DFT (PBE) run on Zr₂Hf₃C₂N₃ [No. 8], (100)-plane biaxial strain: +3% finished: maximum first-shell bond length around zirconium = 2.421 Å, strain component in the direction normal to (100) = -1.555 %
RPBE run on TaBiN₂Cl₂ [No. 65] (remark: doubtful: the k-mesh, or the interpolation on it, may be too coarse) finished: N(E) within ~0.2 eV of E_F = 0.208 states/eV per atom
GFN1-xTB (tight binding) run on PbSi₄C₃Ge₂ [No. 119] finished: V/N = 16 Å³ per atom
HSEsol run on SnZrBa₂O₆ [No. 225] finished: calculated min. direct gap = 5.359 eV; vs expt.: BaZr0.5Sn0.5O3 (alloy, Pm-3m): band gap = 4.2 eV (UV-vis diffuse reflectance at room temperature)
DFT (PBEsol) run on Ni5Pd3 [I4/mmm], +1% biaxial strain in the (001) plane finished: N(E) within ~0.2 eV of E_F = 1.708 states/eV per atom, spin polarization near E_F = -79.31 %, max. atomic spin moment m_s = 0.811 μB
DFT (r2SCAN) run on Ni₆FeMn [No. 123] finished: N(E) within ~0.2 eV of E_F = 0.452 states/eV per atom, spin polarization near E_F = -39.72 %, max. atomic spin moment m_s = 3.522 μB
EAM (force field) run on body-centered cubic niobium, P = 4 GPa finished: V/N = 18 Å³ per atom; vs expt.: Nb (Im-3m) at ambient pressure: volume = 18.07 Å³/atom (diffraction)
DFT (PBEsol) run on ReCd₂C₂ [No. 44] finished: E_f = 1.1 eV atom⁻¹
PBE+U run on NiLi₂Na₃O₄ [No. 31] finished: V/N = 12 Å³ per atom
PET-OMat-S (machine-learned potential) run on CuIn₂ [No. 225], +0.8% uniaxial strain parallel to [001] finished: softest optical mode frequency at q = 0 (negative if unstable) = 107.4 cm-1
DFT (PBE) run on TiHfPb₂O₆ [No. 123] (remark: doubtful) finished: effective mass of electrons = 0.74 mₑ
AM05 run on NiPtIr₂Si₄ [No. 6] finished: E_f = -0.7 eV atom⁻¹